First-principles data

CdZn$_2$S$_3$(010) slab (Cc, #9), film thickness 5.9 Å
functional: DFT-HSE06
calculated band gap: 3.17 eV

LaAu$_9$Zn$_3$ (P$\bar{1}$, #2), $\mathrm{Zn_{Au}}^{×}$ (12-fold site), 26-atom host supercell, chemical potentials taken from the elemental phases
functional: DFT-HSE06
remark: doubtful: it includes the strain energy of another functional's geometry
defect formation energy: -0.09 eV

TiPdIn (P6$_3$/mmc, #194)
functional: PET-OMAD-S (machine-learned potential)
energy of formation: -0.49 eV per atom

NbMoSe$_2$Te$_2$ (Cm, #8), ultrathin sheet, 1-layer
functional: OFR2
remark: doubtful: it includes the strain energy of another functional's geometry
energy of formation: -0.56 eV per atom

AgAlO2 (P63/mmc)
functional: r2SCAN0
calculated widest gap near the Fermi level: 3.925 eV
calculated gap between filled and empty levels: 3.925 eV
experiment: AgAlO2 (Pna21): optical gap = 2.8 eV (give or take 0.1, at an unstated temperature, by diffuse reflectance, on a powder)

GaAlP$_2$ (C2, #5), $\mathrm{Pb_{Al}}$ (site 2 of 3), 1-in-9 replacement
functional: DFT-r2SCAN
lattice constant a: 5.501 Å
lattice constant b: 16.53 Å
lattice constant c: 5.512 Å
mean distance from the doped site to its 4 nearest neighbours: 2.655 Å
change in volume per atom: 2.308 %

InGa3N3As (Cm), (010) surface, 8.7 Å film
functional: HISS
calculated band gap: 1.57 eV

FeCo$_5$Al$_6$(010) slab (Cmmm, #65), film thickness 18.0 Å
functional: DFT-HSE06
calculated band gap: 0.00 eV

HfCo$_2$NiSi$_5$ (P3m1, #156), $\mathrm{N_{i}}^{×}$, 36-atom host supercell, chemical potentials taken from the elemental phases
functional: DFT-r2SCAN
defect formation energy: -1.26 eV

Ba$_3$Ca$_3$As$_2$P$_4$ (P$\bar{6}$2m, #189)
functional: DFT-HSE06
lattice constant a: 8.081 Å
lattice constant c: 6.263 Å

Ru$_4$Ni$_3$, film with its surfaces parallel to the (100) planes, film thickness ~8 Å, {221}-oriented with respect to the parent cubic axes
functional: DFT (LDA)
density of states within about 0.2 eV of the Fermi level: 1.414 states/eV per atom

B4PAs2Sb (Cm), (010) surface, 3.4 Å film
functional: DFT-HSE06
calculated band gap: 1.94 eV

kyanite (Al$_2$SiO$_5$), $\mathrm{Fe_{Si}}$ (site 2 of 2), 1-in-4 replacement
functional: HLE16
net spin moment of the cell: 4.002 μB
largest spin moment on one atom: 3.525 μB

In4GaAs2Sb3 (I-4m2)
functional: DFT-PBEsol
volume: 30.7 Å³ per atom

rock-salt RaO
functional: N12-SX
calculated smallest direct gap: 3.188 eV

L12 MnNi3 (Pm-3m), (311) surface, 5.3 Å film
functional: vdW-DF
remark: doubtful: it includes the strain energy of another functional's geometry
surface energy: 2.46 J/m²

CaHfZrIr$_2$ (I$\bar{4}$m2, #119)
functional: RPA@r2SCAN
energy of mixing from CaHf2Ir2 and CaZr2Ir2 in the I4/mmm structure: -0.980 meV/atom

Au2GeSb (R-3m), neutral Au vacancy, 28-atom cell, from the pure elements
functional: r2SCAN+rVV10
defect formation energy: 0.52 eV

Co$_8$Cu(001) slab (I4/mmm, #139), film thickness 5.2 Å
functional: MEAM (force field)
surface energy: 2.15 J/m²

P, Te substituting for P in a sheet, 1 in 48
functional: DFT-HSE06
calculated widest gap near the Fermi level: 0.960 eV
calculated gap between filled and empty levels: 0.000 eV

Sc5RhIn4 (P4/mmm), (101) surface, 12.5 Å film
functional: DFT (LDA)
work function: 3.13 eV

CoPd(10$\bar{1}$1) slab (R$\bar{3}$m, #166), film thickness 9.1 Å
functional: DFT-HSE06
remark: doubtful: the cells may be in different spin or electronic states, so their differences needn't come from the stated change
net moment: 1.20 μB per atom

La$_3$YLu$_4$O$_{12}$ (Pm, #6)
functional: MACE-MPA-0 (machine-learned potential)
transverse speed of sound in a polycrystal: 2.910 km/s
elastic Debye temperature: 397.8 K

In3Se2S2 (C2/m), (001) surface, 19.9 Å film
functional: DFT-HSE06
remark: doubtful: it includes the strain energy of another functional's geometry
surface energy: 0.20 J/m²

La$_3$GaO (P4/mmm, #123)
functional: DFT-r2SCAN
energy of formation: -1.43 eV per atom

LaHf2Ir2 (I4/mmm), (100) surface, 6.7 Å film
functional: DFT-HSE06
calculated band gap: 0.00 eV

Ca$_2$HfO$_4$(100) slab (Pbam, #55), film thickness 14.2 Å
functional: DFT-PBEsol
electron affinity: 3.12 eV

BaMnAlIn$_2$ (P4/mmm, #123)
functional: r2SCAN-L
density of states within about 0.4 eV of the Fermi level: 0.508 states/eV per atom

AlB2-type YB$_2$, $\mathrm{W_{Y}}$, 1-in-18 replacement
functional: vdW-DF-cx
density of states within about 0.4 eV of the Fermi level: 0.308 states/eV per atom

WFePt2 (P4/mmm), (110) surface, 7.7 Å film
functional: MS-PBEl
net moment: 0.84 μB per atom

ScPdAuAg(100) slab (I$\bar{4}$m2, #119), film thickness 8.0 Å
functional: v2-sregTM
density of states within about 0.2 eV of the Fermi level: 0.774 states/eV per atom

KFeMo$_2$O$_8$ (P$\bar{3}$m1, #164), $\mathrm{V_{O}}^{×}$ (1-fold site), 36-atom host supercell, chemical potentials taken from the elemental phases
functional: vdW-DF2
remark: doubtful: it includes the strain energy of another functional's geometry
defect formation energy: 4.06 eV